Simulation summary

Nb₂PtTa₂ (space group Cm), +1.2% uniaxial strain parallel to [010] by HSE06 → V/N 17 A^3/atom
Al3B2P5 (space group R3m) by PBEsol → V/N 17 A^3/atom
BiBrCa₂ (space group R3̄m), +2% uniaxial strain parallel to [0001] by SOGGA11 → V/N 38 A^3/atom
Cu₂MoRu₄W (space group Amm2) by r2SCAN → V/N 14 A^3/atom
Pt₆Si₄Zr (space group P6̄m2) by r2SCAN+rVV10 → V/N 15 A^3/atom
A15 SiV₃ (space group Pm3̄n), +0.8% uniaxial strain parallel to [111] by AM05 → V/N 13 A^3/atom [measured: unstrained SiV3 (Pm-3n): volume 13.03 Å³/atom (diffraction)]
AsNb (space group P6̄m2) by LDA → V/N 17 A^3/atom [measured: AsNb (I41md): volume 17.39 Å³/atom (diffraction)]
Ba₄GeO₄Se₄Si (space group Pm) by r2SCAN → V/N 24 A^3/atom